Sn<sub>3</sub>PbSe<sub>3</sub>S (P4/mmm) was studied in PET-OMat-S (machine-learned potential), where its bulk modulus equals 46 GPa.

Within PBEsol, Na6AgAuO2 (Fm-3m) is found to have a bulk modulus of 33 GPa.

Li (Fm-3m) was studied in PBE, where its bulk modulus equals 14 GPa. Experiment gives Li (phase not stated) a bulk modulus of 12.17 GPa (150 K, average of several measurements).

CsScMoWO8 (P3m1) was studied in MACE-MPA-0 (machine-learned potential), where its bulk modulus equals 22 GPa.

ordered Ta<sub>0.5</sub>Nb<sub>0.5</sub>Te<sub>4</sub> (P422) was studied in r2SCAN, where its bulk modulus equals 39 GPa.

Within SevenNet-l3i5 (machine-learned potential), KRb₂Ti₃P₃Br₆ (P6̄2m, No. 189) is found to have a bulk modulus of 36 GPa.

Within PET-OMat-S (machine-learned potential), ordered HfTa<sub>1.5</sub>Nb<sub>1.5</sub>C<sub>4</sub> (Cm) is found to have a bulk modulus of 279 GPa.

Bi<sub>4</sub>Sb<sub>2</sub>Te<sub>9</sub> (Cm) was studied in PET-MAD-S 1.6+D3(BJ) (machine-learned potential), where its bulk modulus equals 28 GPa.

Within PET-OMat-S (machine-learned potential), CoNiTi<sub>2</sub>O<sub>6</sub> (R3) (remark: not the ground state) is found to have a bulk modulus of 172 GPa.

Within PBE, TiSi<sub>3</sub>C<sub>4</sub> (P3m1) is found to have a bulk modulus of 196 GPa.

Within PBEsol, Mg2SiO4 (Fd-3m) is found to have a bulk modulus of 184 GPa. Measurements on it find a bulk modulus of 185 GPa (ultrasonics).

Within PBE, Mg<sub>5</sub>Al<sub>3</sub> (Amm2) is found to have a bulk modulus of 48 GPa.